Calculated properties

| formula | space group | system | method | remark | result | observed |
|---|---|---|---|---|---|---|
| tin molybdenum oxide SnMoO5 | P2_1/m | sheet, 1 monolayer | rev-vdW-DF2 | - | cleavage energy 0.39 J/m2 | - |
| gallium yttrium nitride GaY2N3 | P3m1 | carbon incorporated on the nitrogen sublattice (next to 4 Y), 1 out of 12 | DFT (PBEsol) | - | net spin moment of the cell 1 μB; largest spin moment on one atom 0.286 μB | - |
| ordered Hf0.5Ti0.5SSe | Pm | sheet, 2L | PBE+D3(BJ) | - | cleavage energy 0.47 J/m2 | - |
| ordered Ge1.5Si1.5N4 | R3 | antimony incorporated on the germanium sublattice, 1 out of 6 | DFT (PBE) | - | net spin moment of the cell 0.925 μB; largest spin moment on one atom 0.181 μB | - |
| hafnium platinum silicide HfPtSi2 | Pmn2_1 | (100)-oriented surface, slab thickness = 8.2 Å | DFT (PBE) | - | surface energy 1.09 J/m2 | - |
| HfTe2 | P-3m1 | sheet, 1 layer | DFT-LDA | - | work function 4.97 eV | - |
| CoCu | P-6m2 | - | DFT (PBEsol) | - | bulk modulus 201 GPa | - |
| schiavinatoite (BNbO4) | - | neutral vacancy on the oxygen sublattice, 36-atom supercell | DFT (r2SCAN) | - | calculated widest gap near the Fermi level 2.103 eV; calculated gap between filled and empty levels 0.322 eV | - |
| ordered Si0.5Ge0.375Sn0.125 | Pmm2 | neutral vacancy on the silicon sublattice (site 1 of 4), 32-atom supercell, referenced to the pure elements | PW91 | doubtful | defect formation energy 2.89 eV | - |
| MoRu2Ir2Al4 | P3m1 | neutral Ru-on-Ir antisite (next to 7 Al and 1 Ru), 36-atom cell, from the pure elements | MS2 | doubtful: it includes the strain energy of another functional's geometry | defect formation energy 1.14 eV | - |
| PdPtSTe | Pmm2 | - | PET-MAD-S 1.6 (machine-learned potential) | - | shear modulus (Hill average) 12.28 GPa; Young's modulus (Hill average) 35.28 GPa | - |
| anatase-type ZrO2 | I4_1/amd | - | HSE06@PBE | - | calculated smallest direct gap 6.127 eV | ZrO2 (monoclinic, P21/c): smallest direct gap 5.3 eV (electron energy loss spectroscopy) |
| Ti2Te2P | R-3m | - | PET-MAD-S 1.6 (machine-learned potential) | doubtful: it includes the strain energy of another functional's geometry | energy of formation -1.02 eV/atom | - |
| ordered Hf0.5Zr0.5O2 | P-4m2 | neutral antisite hafnium on the zirconium sublattice, 24-atom supercell | PBE0@PBE | - | calculated widest gap near the Fermi level 7.036 eV; calculated gap between filled and empty levels 7.036 eV | - |
| SnGe2Se3 | Cm | (010)-oriented surface, slab thickness = 8.0 Å | DFT-LDA | - | calculated band gap 0.73 eV | - |
| ordered In0.5Ga0.5AlO3 | Cm | - | DFT-LDA | - | mean electron mass 0.31 m_e | - |
| tungsten carbide W6C5 | C2/m | (110)-oriented surface, slab thickness = 13.1 Å | DFT (PBEsol) | - | surface energy 2.40 J/m2 | - |
| alpha-SnO | P4/nmm | - | DFT-LDA | doubtful: it includes the strain energy of another functional's geometry | energy of formation -1.57 eV/atom | formation enthalpy -1.48 eV/atom (single crystal, 298 K) |
| CeO2 | I41/amd | - | revPBE+D3(BJ) | - | calculated smallest direct gap 1.550 eV | CeO2 (cubic fluorite, Fm-3m): smallest direct gap 3.27 eV (powder, UV-vis absorption) |
| NbSF2 | P4/mmm | neutral Nb vacancy, 32-atom cell | DFT (PBE) | - | density of states within about 0.4 eV of the Fermi level 0.272 states/eV per atom | - |
| luzonite-type In0.25Ga0.75P | - | - | DFT (PBEsol) | - | volume 21.4 Å³/atom | - |
| ordered In0.8Al0.2P | I-4 | arsenic incorporated on the phosphorus sublattice (next to 4 In), 1 out of 15 | PET-MAD-S 1.6 (machine-learned potential) | - | substitution energy 0.04 eV | - |
| rock-salt SnSe | - | neutral oxygen at an interstitial site, 32-atom supercell, Sn-rich conditions | DFT (PBEsol) | doubtful: it includes the strain energy of another functional's geometry | defect formation energy -0.96 eV | - |
| Ta2NbAl9 | C2/m | - | PET-OMat-S (machine-learned potential) | - | energy of formation -0.35 eV/atom | - |
| Au-In-Ga compound Au2InGa2 | P6_3/mmc | (0001)-oriented surface, slab thickness = 13.2 Å | DFT (PBE) | - | work function 4.06 eV | - |
| ordered Mo0.25W0.75STe | - | sheet | DFT (PBEsol) | doubtful | electron affinity 4.65 eV | - |
| scandium oxide Sc2O3 | P-3m1 | (10-11)-oriented surface, slab thickness = 10.3 Å | DFT (r2SCAN) | - | ionization energy 3.59 eV | - |
| Mo-Ru compound MoRu | P-6m2 | (11-20)-oriented surface, slab thickness = 6.9 Å | DFT (r2SCAN) | - | density of states within about 0.2 eV of the Fermi level 1.111 states/eV per atom | - |
| ordered In0.2Ga0.8N | I-4 | - | PBEsol+D3(BJ) | - | calculated widest gap near the Fermi level 1.253 eV; calculated gap between filled and empty levels 1.253 eV | In0.2Ga0.8N (alloy, P63mc): band gap 2.66 eV (film, 45 nm, band-edge photoluminescence peak) |
| Au-Cu-Al compound AuCuAl2 | P2_1/m | cadmium incorporated on the gold sublattice, 1 out of 8 | DFT (PBEsol) | - | substitution energy 1.16 eV | - |
| Bi3SbSe3Te3 | - | sheet | revPBE | doubtful | ionization energy 5.34 eV | - |
| ordered Ga0.8Al0.2Sb | Imm2 | - | DFT (PBE) | - | energy of formation -0.17 eV/atom | - |